Simulation summary

magnesium metasilicate ilmenite (10-11) surface, film thickness 3.9 Å by DFT-PBE -> E_vac − E_CBM 2.26 eV
SnSi9Ge2 [Fmm2] by DFT-r2SCAN -> density ρ 3.140 g/cm3, average nearest-neighbour interatomic distance 2.381 Å, a-axis lattice constant 9.518 Å, lattice parameter b 11.80 Å, c 9.732 Å, average distance from Sn to its 4 nearest neighbors 2.577 Å
HfTiO4 (hafnium titanate) [#26], (110) surface, film thickness 7.1 Å by DFT-PBEsol -> E_vac − E_CBM 4.01 eV
TaTeF2 [#123], Sb dopant on a Te site (SbTe), 1/8 substitution by rSCAN -> DOS near E_F (about ±0.4 eV) 0.527 states/eV per atom
AlSc3N4 (11-20) surface [#166], film thickness 7.8 Å by PET-OMat-S+D3(BJ) (machine-learned potential) -> surface energy σ 3.21 J/m²
BaSnF6 (barium hexafluorostannate) [#148], Bi dopant on a Sn site (BiSn), 1/4 substitution by PBE+D3 -> total magnetic moment per cell 1 μB, largest on-site spin moment 0.231 μB
VN (vanadium nitride) [#194], S dopant on a N site (S_N), 25% S-doped by DFT-r2SCAN -> a-axis lattice constant 2.843 Å, c 5.528 Å, average distance from the dopant site to its 6 nearest neighbors 2.344 Å, relative change in mean atomic volume 12.20 %
Al2SeS, Cd substituting for Al (next to 1 Al and 3 S) in a sheet, 7.14% Cd by DFT-PBEsol (remark: doubtful) -> E_vac − E_CBM 5.65 eV
IrTiSi2 (010) surface [#11], film thickness 8.0 Å by DFT-r2SCAN -> calculated electronic band gap 0.00 eV
Mg3Si2GeN3P3 [#157] by optB88-vdW -> electron effective mass m* 0.43 m₀
HfSiO4 [Cmmm], (010) surface, 13.0 Å film by DFT-PBEsol -> E_vac − E_CBM 5.72 eV
PtNi (11-20) surface [#187], film thickness 5.4 Å by DFT-PBEsol -> magnetic moment 0.55 Bohr magnetons per atom
MoWTa (100) surface [#42], film thickness 4.8 Å by DFT-r2SCAN -> DOS near E_F (about ±0.2 eV) 1.272 states/eV per atom
GaIn4P4As [#8], Se dopant on a P site (SeP) (site 1 of 4), 1/12 substitution by PET-OMat-S+D3(BJ) (machine-learned potential) -> energy of substitution -0.38 eV
LaRuSi [P4/nmm] by DFT-PBE -> a-axis lattice constant 4.255 Å, c 7.154 Å [measured: a = 4.211, c = 7.078 Å (diffraction)]
InAlSc4N6 [#65] by DFT-r2SCAN (remark: doubtful: the cell and its end members may not have kept one structure) -> formation energy referenced to the I4/mmm phases of Sc2InN3 and Sc2AlN3 21.74 meV per atom